Calculated properties

compound; space group; case; theory; remark; result; experimental value
SnSi5; P2/c; -; GFN1-xTB (tight binding); -; cell volume per atom 23.3 Å^3/atom; -
Mg₄Nb₂Se₉; P6₃/m; -; LAK; -; calculated band gap Eg 1.55 eV; -
Nb4TaC4; I4/m; -; r2SCAN meta-GGA; -; "mass density 9.023 g/cc; average nearest-neighbor distance 2.133 Å; a-axis lattice constant 6.997 Å; lattice parameter c 4.515 Å; average distance from the Ta site to its 4 nearest neighbors 2.200 Å"; -
Tl₂Te; P-3m1; -; DFT (PBEsol); -; "Hill shear modulus 11.50 GPa; Hill-averaged Young's modulus 29.52 GPa; single-crystal elastic constant C11 45.37 GPa; single-crystal elastic constant C12 15.30 GPa; single-crystal elastic constant C13 18.44 GPa; single-crystal elastic constant C33 22.22 GPa"; -
TaV₂C₂; R-3m; -; BEEF-vdW; doubtful: it includes the strain energy of another functional's geometry; ΔEf -0.53 eV/atom; -
hcp Ni; P63/mmc; -; MEAM (force field); -; lowest zone-center optical phonon frequency (negative if imaginary) 158.2 cm-1; -
SrZrO₃; Cmcm; -; revM11; -; calculated band gap Eg 10.84 eV; -
La2LuScO6; P-6m2; -; SevenNet-0 (machine-learned potential); -; cell volume per atom 19.3 Å^3/atom; -
Zr₂InC MAX phase; P6₃/mmc; -; r2SCAN meta-GGA; -; "single-crystal elastic constant C33 233.3 GPa; single-crystal elastic constant C44 80.27 GPa; Hill-averaged Poisson ratio 0.211; aggregate compressional wave velocity VP 5.948 km s⁻¹; isotropic aggregate VS 3.598 km s⁻¹; Debye temperature ΘD from the average sound velocity 448.4 K"; -
Cs₂UO₄; I4/mmm; (001) biaxial strain, ε∥ = +2.25%, ε⊥ = 0; optB88-vdW; -; "ΔE vs. the undeformed cell 9.855 meV per atom; mean in-plane stress (negative in compression) 3.416 GPa"; -
MgTiZnGa; Pmmm; -; PET-OMat-S (machine-learned potential); without LO-TO splitting; highest Γ-point phonon frequency 307 cm-1; -
MgInMnCl₆; P312; -; vdW-DF2; -; calculated band gap Eg 0.00 eV; -
Ca₂Fe₂Sn₂C; C2/m; -; PET-OMat-S (machine-learned potential); without LO-TO splitting; highest Γ-point phonon frequency 813 cm-1; -
KCN₅O₂; Cc; biaxially strained by -0.5% in the (001) plane; r2SCAN meta-GGA; -; cell volume per atom 13.7 Å^3/atom; -
vacancy-ordered double perovskite Rb₂TeCl₆; Fm-3m; -; PET-OMAD-S (machine-learned potential); -; cell volume per atom 29.6 Å^3/atom; volume = 29.66 Å³/atom (diffraction)
GaSc3N3As; P3m1; -; DFT-LDA; -; ΔEf -1.19 eV/atom; -
L12 Fe₃Ga; Pm-3m; -; optB88-vdW+SOC; -; magnetic moment per atom 1.72 Bohr magnetons per atom; -
C₂H₄N₂Te₂; P2₁/c; -; HSE06+D3; doubtful; reciprocal of the direction-averaged inverse hole effective mass 1.055 m₀; -
C₁₀H₅Cl₂NO₂; P-1; 1 GPa; r2SCAN-L; doubtful; effective mass of electrons 6.23 m₀; -
C₁₀H₁₀FeN₄O₁₀; P-1; 1.5 GPa; r2SCAN+rVV10; -; "distance from nitrogen to the furthest atom in its first coordination sphere 1.367 Å; change in cell volume -7.963 %"; -
CaTiF₅; C2/m; using the CaCrF₅ cell parameters; DFT (PBEsol); doubtful: it relaxed to a cell whose proportions differ from the given one's by over 8%; magnetic moment per atom 0.00 Bohr magnetons per atom; -
Mn₂Ga₂AlIn; Pmm2; 100% unlike-species pairs, Pmm2 ordering; HSE06 hybrid DFT; doubtful: it includes the strain energy of another functional's geometry; configurational energy (Amm2 ordering taken as zero) 4.289 meV per atom; -
SrMgF₄; Cmcm; -; PET-MAD-S 1.6 (machine-learned potential); -; cell volume per atom 13.5 Å^3/atom; SrMgF4 (P21): volume = 13.31 Å³/atom (298 K, diffraction)
Zr₃RuZn₂; P4/mmm; -; DFT (PBEsol); doubtful: the average over energy may be far from the value at the Fermi level itself, and can even change the other way; density of states within about 0.4 eV of the Fermi energy 0.545 states/eV per atom; -
B₄Al₂PSb₅; P3m1; -; HSE06 hybrid DFT; -; density of states within about 0.4 eV of the Fermi energy 0.086 states/eV per atom; -
Mg2HgSe2Te; Cm; -; r2SCAN meta-GGA; doubtful; reciprocal of the direction-averaged inverse hole effective mass 0.377 m₀; -
Cd₃SnSe₂Te₂; R3m; -; DFT (PBEsol); -; density of states within about 0.2 eV of the Fermi energy 0.170 states/eV per atom; -
As4S3Te3; -; sheet, -3% biaxial strain in its plane; DFT (PBEsol); doubtful; reciprocal of the direction-averaged inverse hole effective mass 0.308 m₀; -
α-WB; -; 10 GPa; r2SCAN meta-GGA; -; calculated band gap Eg 0.00 eV; WB (I41/amd) at ambient pressure: band gap = 0 eV (a metal, no gap)
Mg₃La₃Pt₂Li; P-62m; -; DFT (PBEsol); -; ΔEf -0.58 eV/atom; -
ZrTi₂MoZn₂; Cmmm; [001] axis strained uniaxially by +1.5%; MACE-MPA-0 (machine-learned potential); -; "ΔE vs. the undeformed cell 1.387 meV per atom; uniaxial tensile stress (negative in compression) 1.775 GPa"; -
Mg₄YSe₅; I4/mmm; using the Mg₄ScSe₅ cell parameters; HSE06 hybrid DFT; -; calculated band gap Eg 0.00 eV; -